Within r2SCAN+rVV10, cubic intermetallic Pd3Rh (Pm-3m) is found to have a volume of 14.5 Å³ per atom.

tetragonal TaNbP2 (tantalum niobium phosphide) (P4/mmm) was studied in r²SCAN, where its volume equals 16.1 Å³ per atom.

Within LAK, tetragonal K2PtBr4 (potassium tetrabromoplatinate) (P4/mmm) ((001)-plane biaxial strain: -2%) is found to have a volume of 32.7 Å³ per atom.

rock-salt TiC (Fm-3m) (at 3 GPa) was studied in LDA, where its volume equals 9.5 Å³ per atom. As measured, TiC (Fm-3m) at ambient pressure has a volume of 10.13 Å³/atom (diffraction).

rhombohedral Sr2N (distrontium nitride) (R-3m) was studied in MACE-MPA-0 (machine-learned potential), where its volume equals 29.8 Å³ per atom.

Within r²SCAN, bcc elemental sodium is found to have a volume of 37.7 Å³ per atom. Experiment gives it a volume of 37.71 Å³/atom (5 K, diffraction).

Within PBEsol, inverse perovskite potassium auride oxide is found to have a volume of 28.2 Å³ per atom. Experimentally, it has a volume of 28.78 Å³/atom (diffraction).

Within LDA, trigonal intermetallic AuAg2In (P3m1) is found to have a volume of 17.6 Å³ per atom.

Within LDA, RuOs3Si4 (Im-3m) is found to have a volume of 12.3 Å³ per atom.

Within r2SCAN+D3(BJ), cubic Ba4TeS3 (Pm-3m) is found to have a volume of 35.6 Å³ per atom.

B2 caesium chloride (pressurized to 3 GPa) was studied in PET-OMAD-S (machine-learned potential), where its volume equals 29.7 Å³ per atom. When CsCl (Pm-3m) at ambient pressure is measured, the volume is 35.04 Å³/atom (diffraction).

rhombohedral LiInSe2 (LISe) (R-3m) was studied in PBE, where its volume equals 22.1 Å³ per atom.

Within r2SCAN+rVV10, cristobalite-type boron arsenate (I-4) is found to have a volume of 11.2 Å³ per atom. Experiment gives it a volume of 11.26 Å³/atom (diffraction).

Ge2SiC (P-4m2) (-1.5% biaxial strain in the (001) plane) was studied in PBE, where its volume equals 16.6 Å³ per atom.

3C-carborundum (-1.2% uniaxial deformation along [110]) was studied in PBE, where its volume equals 10.4 Å³ per atom. In the lab, unstrained SiC (F-43m) shows a volume of 10.35 Å³/atom (diffraction).

antifluorite Li2Te (Fm-3m) was studied in PBE+D3 (remark: doubtful), where its volume equals 17.0 Å³ per atom. In experiments on it, the volume is 22.93 Å³/atom (diffraction).

Within PET-OMAD-S (machine-learned potential), rock-salt PbSe (Fm-3m) (+1.5% biaxial strain in the (001) plane) is found to have a volume of 29.2 Å³ per atom. As measured, unstrained PbSe (Fm-3m) has a volume of 28.67 Å³/atom (298 K, diffraction).

hexagonal Mo2CAl (P-6m2) was studied in LDA, where its volume equals 12.7 Å³ per atom.

tetragonal Zn2SSe (P-4m2) ((001)-plane biaxial strain: +4.5%) was studied in PBE+D3(BJ), where its volume equals 21.6 Å³ per atom.

Within MS2, cubic CABB (pressurized to 6 GPa) is found to have a volume of 30.9 Å³ per atom.

Within PET-OMAD-S (machine-learned potential), rutile-type osmium(IV) oxide is found to have a volume of 10.5 Å³ per atom. In the lab, OsO2 (P42/mnm) shows a volume of 10.75 Å³/atom (diffraction).

AlB2-type YB2 (P6/mmm) (-1.2% biaxial strain in the (0001) plane) was studied in PBEsol, where its volume equals 11.6 Å³ per atom. Measurements on unstrained YB2 (P6/mmm) find a volume of 12.12 Å³/atom (diffraction).

elemental silicon-I was studied in PBEsol, where its volume equals 20.1 Å³ per atom. Experimentally, it has a volume of 20.02 Å³/atom (diffraction).

trigonal intermetallic RuMo (P-3m1) was studied in optB88-vdW, where its volume equals 15.1 Å³ per atom.

tetragonal hafnium(II) hydride ((001)-plane biaxial strain: +1.6%) was studied in RPBE, where its volume equals 9.0 Å³ per atom. Experiment gives unstrained HfH2 (I4/mmm) a volume of 8.77 Å³/atom (diffraction).

Within optB88-vdW, zincite (zinc(II) oxide) is found to have a volume of 12.2 Å³ per atom. Measurements on ZnO (P63mc) find a volume of 11.90 Å³/atom (293 K, diffraction).

Within r²SCAN, AlB2-type hafnium diboride (-0.8% uniaxial deformation along [0001]) is found to have a volume of 9.8 Å³ per atom. In the lab, unstrained HfB2 (P6/mmm) shows a volume of 9.90 Å³/atom (diffraction).

Within PBEsol, rocksalt calcia (Fm-3m) (pressurized to 4 GPa) is found to have a volume of 13.1 Å³ per atom. Experimentally, CaO (Fm-3m) at ambient pressure has a volume of 13.92 Å³/atom (300 K, diffraction).

cubic intermetallic WRu2Al (Fm-3m) was studied in PBEsol, where its volume equals 14.0 Å³ per atom.

rhombohedral NiAl (nickel monoaluminide) (R-3m) was studied in r²SCAN, where its volume equals 12.2 Å³ per atom. Experiment gives NiAl (Pm-3m) a volume of 11.96 Å³/atom (diffraction).

Within PET-OMat-S (machine-learned potential), inverse perovskite Sr3NSb (pressurized to 1 GPa) is found to have a volume of 27.8 Å³ per atom.

fluorite-type strontium dichloride (Fm-3m) was studied in PBEsol, where its volume equals 27.5 Å³ per atom. As measured, it has a volume of 28.30 Å³/atom (diffraction).